Q: What does r2SCAN+rVV10 give for the (111) surface plane of La3SnO (#221)?
A: The surface energy is 1.12 J/m2.

Q: What does Boltzmann equation in r2SCAN give for CuMnGaS3 (#8) (remark: without scattering by spins)?
A: The ratio of the best direction's lattice thermal conductivity to the worst's at 300 K by the Boltzmann equation in r2SCAN is 1.23, the lattice thermal conductivity in its worst direction at 300 K by the Boltzmann equation in r2SCAN is 6.97 W/(m K) and the mean lattice thermal conductivity at 300 K by the Boltzmann equation in r2SCAN is 7.68 W/(m K).

Task: estimate the r²SCAN result for Ba5Pd2Au5 (#12).
Answer: width of the hyperbolic range of photon energy 0.00 eV, chroma C* 4, lightness L* 69, redness a* 2, yellowness b* 3 and least plasma energy over polarisations 2.33 eV

Q: What does HSEsol give for Cu3TaTe3S (#160)?
A: The electronic permittivity is 7.20, the lowest optical vibration at Γ is 62 cm⁻¹ and the highest vibration at Γ, with the longitudinal shift is 422 cm⁻¹.

Task: estimate the rev-vdW-DF2 result for 2H-NbTe2.
Answer: density 7.18 g/cm³, energy above competing phases 32 meV/atom and states at Fermi level 1.17 per eV per atom
Measurements on NbTe2 (hexagonal) find a density of 7.62 g/cm³.

Task: estimate the GGA-PBEsol result for RbPO2F2 (#62).
Answer: density 2.96 g/cm³ and energy above competing phases 9 meV/atom

Q: What does HSE give for α-Na2Si2O5?
A: The volume is 13.6 Å³/atom.
When Na2Si2O5 (P21/c) is measured, the volume is 13.09 Å³/atom (diffraction).

Q: What does r2SCAN+rVV10 give for the (201) surface of BaPd2S4 (P21/m)?
A: The surface energy is 0.73 J/m2.

Q: What does HSE give for Hf2(CN2)N2 (#164) (temperature: 300)?
A: The lattice thermal conductivity in its best direction at 300 K by the Boltzmann equation in HSE06 is 3.38 W/(m K), the mean lattice thermal conductivity with one isotope of each element at 300 K by the Boltzmann equation in HSE06 is 3.36 W/(m K), the share of the heat-carrying phonons' scattering that is by four-phonon collisions at 300 K by the Boltzmann equation in HSE06 is 23.4 %, the free path beyond which half of the heat is carried at 300 K by the Boltzmann equation in HSE06 is 8.5 nm, the lattice thermal conductivity along a at 300 K by the Boltzmann equation in HSE06 is 3.38 W/(m K) and the lattice thermal conductivity along b at 300 K by the Boltzmann equation in HSE06 is 3.38 W/(m K).

Task: estimate the r2SCAN, for the best-conducting or the mean polarisation result for BaCu9Ge4 (#140) (remark: above a zero of ε1 at 0.47 eV that is too damped to count).
Answer: energy of the lowest plasmon for the best-conducting or the mean polarisation 14.85 eV

Task: estimate the r²SCAN result for NaInNb(PO4)3 (#148).
Answer: net moment 0.00 μB/atom

Task: estimate the HSE result for SnSe5 (#12).
Answer: energy of formation -0.04 eV/atom

Task: estimate the r²SCAN result for Co2CuGe2 (Pmma).
Answer: shear modulus 92 GPa and Young's modulus 235 GPa

Task: estimate the r2SCAN, from the Fermi surface result for H-phase Ti2AlN.
Answer: mean plasma frequency 3.95 eV

Task: estimate the HSE result for K4Hf5O12 (#164).
Answer: net moment 0.00 μB/atom

Task: estimate the r2SCAN+rVV10 result for Na3CuTe2 (Pnma).
Answer: lattice thermal conductivity along a at 300 K by the Boltzmann equation in r2SCAN 0.78 W/(m K), lattice thermal conductivity along b at 300 K by the Boltzmann equation in r2SCAN 1.35 W/(m K), lattice thermal conductivity along c at 300 K by the Boltzmann equation in r2SCAN 0.56 W/(m K), free path beyond which half of the heat is carried at 300 K by the Boltzmann equation in r2SCAN 10.9 nm, mean lattice thermal conductivity with one isotope of each element at 300 K by the Boltzmann equation in r2SCAN 0.90 W/(m K) and share of the heat-carrying phonons' scattering that is by four-phonon collisions at 300 K by the Boltzmann equation in r2SCAN 11.0 %